| crystal | symmetry | case | method | remark | result | lab value |
|---|---|---|---|---|---|---|
| BeCd2ZnTe4 | Cm | - | HSE06 | - | unit-cell edge length a 7.581 Å; b lattice parameter 4.380 Å; unit cell dimension c 14.63 Å; density ρ 5.536 g/cm^3; average nearest-neighbor distance 2.629 Å; average nearest-neighbor distance around Be (CN = 4) 2.577 Å | - |
| ordered In0.6Ga0.4As0.6Sb0.4 | Imm2 | - | PBEsol | without LO-TO splitting | ω_max(Γ) 231 cm⁻¹ | - |
| ordered Cs2PbCl2I1.5Br0.5 | Amm2 | - | r²SCAN | - | effective mass of electrons 0.34 m_e | - |
| In6Pt | P4/mmm | - | AM05 | - | near-Fermi-level density of states (DOS, window half-width ≈ 0.4 eV) 0.475 states/eV per atom | - |
| rhombohedral FeBiO3 | R3c | As substituting for O (As_O), 1 in 18 | HSE06 | doubtful: it includes the strain energy of another functional's geometry | ΔE_sub 5.39 eV | - |
| VCdO3 | Pnma | (1 0 0) surface plane, 21.4 Å film | r²SCAN | - | surface formation energy 0.78 J/m2 | - |
| La2AsSb | P4/mmm | (110) surface, 12.6 Å film | PBEsol | - | work function 3.92 eV | - |
| ordered RbBe4As0.5P2.5 | P2/m | - | HLE17 | - | effective mass of electrons 0.36 m_e | - |
| Zn4AgLa5 | - | (110)-cut slab, about 8 Å thick, with Li for the outermost Ag | PBEsol | - | near-Fermi-level density of states (DOS, window half-width ≈ 0.2 eV) 1.046 states/eV per atom | - |
| AlYCO | P63mc | (11-20) surface plane, 3.4 Å film | r²SCAN | - | surface formation energy 1.46 J/m2 | - |
| BaBiS2F | P4/nmm | - | HISS+SOC | - | effective mass of electrons 0.19 m_e | - |
| Bi2AuMg6 | P-62m | - | mBEEF | - | near-Fermi-level density of states (DOS, window half-width ≈ 0.4 eV) 0.266 states/eV per atom | - |
| IrCoCu2Al6 | P3m1 | - | r²SCAN+rVV10 | - | near-Fermi-level density of states (DOS, window half-width ≈ 0.4 eV) 0.262 states/eV per atom | - |
| ordered InP0.25As0.25Sb0.5 | P-4m2 | neutral As antisite on the P site (As_P), 32-atom cell | N12-SX | - | calculated largest gap near EF 0.284 eV; calculated ε(lowest unoccupied) − ε(highest occupied) 0.284 eV | - |
| ordered In0.6Al0.4P | C2/m | Si substituting for Al (Si_Al), 1 in 6 | r²SCAN | doubtful: the cells may differ in a second way, such as a distortion that only some of them made, so their differences needn't come from the stated change | ΔE_sub 0.52 eV | - |
| Mo2RuVO10 | P4 | - | PBEsol+DMFT | - | highest long-lived on-site d-electron moment in the paramagnetic (PM) phase 0.941 Bohr magnetons; maximum equal-time d-shell moment 1.611 Bohr magnetons | - |
| CdS | R3m | (11-20) surface plane, 10.3 Å film | r²SCAN | - | calculated lowest direct bandgap 2.077 eV | bulk CdS (P63mc): band gap 2.42 eV |
| TiBaAs2O8 | P-3 | - | r²SCAN+rVV10 | - | calculated largest gap near EF 3.289 eV; calculated ε(lowest unoccupied) − ε(highest occupied) 3.289 eV | - |
| Cd5SSeTe3 | P1 | Ga substituting for Cd (next to 1 S, 2 Se and 1 Te), 1 in 15 | r²SCAN | - | unit-cell edge length a 4.494 Å; b lattice parameter 6.279 Å; unit cell dimension c 11.85 Å; average distance from the dopant site to its 4 nearest neighbors 2.596 Å; lattice volume change on a per-atom basis -0.165 % | - |
| Hf2Zr2TiSe10 | P3m1 | - | vdW-DF-C09 | - | calculated ε(lowest unoccupied) − ε(highest occupied) 0.124 eV | - |
| Sn2ScLa9 | P4/mmm | neutral H in an interstitial position (H_i), 24-atom cell | r²SCAN | - | near-Fermi-level density of states (DOS, window half-width ≈ 0.4 eV) 1.192 states/eV per atom | - |
| Pt3Mn | P63/mmc | (0001) surface plane, 9.0 Å film | TM | - | magnetic moment 1.08 Bohr magnetons per atom | - |
| Sn2TiS2Se4 | C2/m | two-dimensional structure, 1 layer | mBEEF | - | calculated lowest direct bandgap 0.725 eV | - |
| CrPO5 | P4/n | - | HSE06 | - | effective mass of electrons 2.34 m_e | - |